Simulation summary

Calculations on NaIn2SbTe2 (space group I-4m2) with PBEsol yield a bulk modulus B of 28 GPa.
With r2SCAN, we obtain for HfZr2Pt3Sn3 (space group No. 38) a formation energy from the elements of -0.86 eV per atom.
Calculations on ScTaO4 (space group C2/c) with HSE06+BSE yield a binding energy of the first direct exciton of 0.497 eV, an energy of the first bright exciton of 5.197 eV and a BSE refractive index at 589 nm of 2.298.
With r²SCAN+D3(BJ), we obtain for hafnium tungstate (space group No. 164) (+1.6% biaxial strain in the (0001) plane) (remark: doubtful: it relaxed to a cell whose proportions differ from the given one's by over 8%) a volume of 15.5 Å³/atom.
With LDA, we obtain for In3P2As (space group No. 164) (remark: doubtful: it includes the strain energy of another functional's geometry) a formation energy from the elements of -0.05 eV per atom.
With r2SCAN, we obtain for CsScSe2 (space group P-3m1) an electron effective mass m* of 0.62 m0.
With PET-OMAD-S (machine-learned potential), we obtain for Nb4Au (space group No. 69) a formation energy from the elements of -0.06 eV per atom.
Calculations on Hf4LiCu (space group No. 65) with PET-OMat-S (machine-learned potential) yield a volume of 19.3 Å³/atom.
Calculations on TiNi2 (space group No. 63) with HSE06 (remark: doubtful: the average over energy may be far from the value at the Fermi level itself, and can even change the other way) yield a mean density of states in a window of roughly ±0.2 eV centred on EF of 0.509 states/eV per atom.
Calculations on SrNb2O6 (space group C2/m) with HSE06 (remark: doubtful) yield an orientationally averaged effective hole mass (harmonic average) of 1.378 m0.
With PET-OMat-S (machine-learned potential), we obtain for cubic diamond (carbon) (-0.5% uniaxial strain along [110]) a total energy per atom referenced to zero strain of 0.546 meV/atom and a uniaxial stress (tension positive) of -5.854 GPa.
With HSE06+D3(BJ), we obtain for orthorhombic copper(II) telluride (+3% biaxial strain in the (001) plane) a volume of 21.1 Å³/atom. In the lab, unstrained CuTe (Pmmn) shows a volume of 22.45 Å³/atom (diffraction).
With G0W0+BSE, we obtain for CaCdHf2O6 (space group Imm2) a BSE refractive index at 589 nm of 2.249.
Calculations on BaSrCuAs2 (space group Cmc21) (+1.5% shear strain between [001] and [010]) with r2SCAN (remark: doubtful: it relaxed to a cell whose proportions differ from the given one's by over 8%) yield a mean density of states in a window of roughly ±0.2 eV centred on EF of 0.593 states/eV per atom, a total energy per atom referenced to zero strain of 0.381 meV/atom and a shear stress of 0.278 GPa.
With HSE06, we obtain for InGaAl2Sb2As2 (space group Cm) (+3.6% uniaxial strain along [010]) a calculated lowest direct bandgap of 0.954 eV, a total energy per atom referenced to zero strain of 9.277 meV/atom and a uniaxial stress (tension positive) of 2.981 GPa.
Calculations on BaMn2Sb2 (space group I4/mmm) (+3% uniaxial strain along [100], other dimensions held) with HSE06 (remark: not the ground state; doubtful) yield a total energy per atom referenced to zero strain of 6.843 meV/atom and a uniaxial stress (tension positive) of 2.415 GPa.